| Compound | Symmetry | Case | measured | Method | Remark | Result |
|---|---|---|---|---|---|---|
| Li3Nb4 | P6/mmm, No. 191 | - | - | r2SCAN meta-GGA | - | enthalpy of formation 0.43 eV per atom |
| AgAlSiTe4 | I-4 | +2.4% uniaxial strain along [001] | - | SCAN+rVV10 | - | harmonic mean of the directional hole effective masses 0.290 m_e; elastic strain energy 1.741 meV per atom; uniaxial tensile stress (negative in compression) 0.812 GPa |
| B8CrMn | P2/m, No. 10 | - | - | PET-OMat-S (machine-learned potential) | - | Hill-averaged shear modulus GH 233.1 GPa; isotropic Young's modulus in the Voigt–Reuss–Hill (VRH) scheme 539.6 GPa; νH 0.158; longitudinal sound velocity vl (polycrystalline) 11.39 km s⁻¹; transverse sound velocity vt of the polycrystalline aggregate 7.260 km s⁻¹; Debye temperature from elastic wave velocities 1227 K |
| Ga4MnO8Zn | F-43m, No. 216 | -1% biaxial strain in the (111) plane | - | PBEsol+DMFT | - | maximum dynamically screened moment of a d shell in the paramagnetic state 4.827 μB; largest unscreened (instantaneous) d-shell local moment 4.844 μB |
| PbCdSe2 | P4/mmm | - | - | MACE-MPA-0 (machine-learned potential) | - | enthalpy of formation -0.20 eV per atom |
| zinc-blende GaSb | F-43m | - | bulk modulus = 56.1 GPa (4-coordinated) | rev-vdW-DF2 | - | compression modulus 43 GPa |
| strontium pyrotantalate (Sr2Ta2O7) | C2/m, No. 12 | - | - | r2SCAN meta-GGA | doubtful | CBM effective mass 2.06 m_e |
| AgCr2S4 | Fd-3m, No. 227 | spins up-up-down-down | - | DFT-LDA | - | maximum local spin moment 2.271 μB; energy relative to the ferromagnetically initialized state 95.23 meV per Cr atom |
| Al2CuNi | Imm2, No. 44 | - | - | MS-PBEl | - | calculated energy band gap 0.00 eV |
| Pt3Rh | P4/nmm, No. 129 | - | - | DFT (PBEsol) | - | theoretical density 19.51 g/cm^3; average nearest-neighbor distance 2.710 Å; unit-cell edge length a 2.737 Å; lattice constant c 15.63 Å; average nearest-neighbor distance at the 12-coordinate Rh site 2.701 Å |
| GeTa | Immm, No. 71 | - | - | DFT (PBEsol) | - | electronic DOS in a window of about ±0.2 eV centered on the Fermi energy 0.244 states/eV per atom; average Fermi velocity 3.871 10⁵ m/s; energy relative to the P213 phase 96.28 meV per atom |
| BiCa2NbO6 | C2/m, No. 12 | - | - | r2SCAN meta-GGA | - | CBM effective mass 0.50 m_e |
| AgBr5ClCs2Pb | I4mm, No. 107 | - | - | HSE06 hybrid DFT | - | enthalpy of formation -1.27 eV per atom |
| CsCl-type AgLi | Pm-3m | - | volume = 15.90 Å³/atom (diffraction) | r2SCAN meta-GGA | - | volume 15.3 A^3/atom |
| Al6FeGa2 | P-62m, No. 189 | - | - | HSE06 hybrid DFT | - | compression modulus 83 GPa |
| AsEuRu | P4/nmm, No. 129 | - | - | HSE06+D3(BJ) | - | calculated energy band gap 0.00 eV |
| Hg2MgTe4Zn | P-4m2, No. 115 | -1% uniaxial strain along [001] | - | HSE06 hybrid DFT | - | volume 33.2 A^3/atom |
| BiSe3Sn2Te | C2, No. 5 | - | - | SevenNet-0 (machine-learned potential) | - | enthalpy of formation -0.35 eV per atom |
| Ge2Pd6Sc | P-62m, No. 189 | - | - | DFT (PBEsol) | - | compression modulus 161 GPa |
| MnCr4Ir4 | Imm2 | - | - | r2SCAN meta-GGA | not the ground state; doubtful | volume 13.7 A^3/atom |
| F6LiNaV | P312, No. 149 | - | - | r2SCAN meta-GGA | - | volume 11.1 A^3/atom |
| CdAl4P4S | R3m | - | - | PBE0-1/3 | - | calculated energy band gap 3.69 eV |
| VReNbS6 | Cm | - | - | rev-vdW-DF2 | - | enthalpy of formation -1.03 eV per atom |
| B2 CoGa | Pm-3m | at 15 GPa | - | r2SCAN meta-GGA | - | calculated energy band gap 0.00 eV |
| D019 InTi3 | P63/mmc, No. 194 | - | - | MS2 | - | electronic DOS in a window of about ±0.2 eV centered on the Fermi energy 0.899 states/eV per atom |
| As2Cd2Sr | P-3m1, No. 164 | +1.6% uniaxial strain along [0001], other dimensions held | - | SevenNet-0 (machine-learned potential) | - | lowest zone-centre optic mode frequency (negative when imaginary) 50.83 1/cm |
| InLu5Ru4 | P4/mmm, No. 123 | on the lattice of Sc5Ru4In | - | PET-OMat-S (machine-learned potential) | - | elastic tensor component C44 61.06 GPa; νH 0.323; longitudinal sound velocity vl (polycrystalline) 4.363 km s⁻¹; transverse sound velocity vt of the polycrystalline aggregate 2.230 km s⁻¹; Debye temperature from elastic wave velocities 284.8 K |
| AlKSSe | P-1, No. 2 | P-1 order with 43% unlike pairs | - | DFT (PBEsol) | - | volume 27.8 A^3/atom |
| Cu11Ir | P-62m, No. 189 | - | - | r2SCAN meta-GGA | - | enthalpy of formation 0.04 eV per atom |
| Ba3OS4Si | R3m, No. 160 | at 2 GPa | - | PBEsol+D3 | - | calculated energy band gap 2.76 eV |
| NbNi2 | I4/mmm, No. 139 | - | - | PET-OMat-S (machine-learned potential) | - | volume 13.3 A^3/atom |
| MgSe3TeZn3 | Imm2, No. 44 | - | - | PET-OMAD-S (machine-learned potential) | without LO-TO splitting | highest optical phonon frequency at Γ 319 1/cm |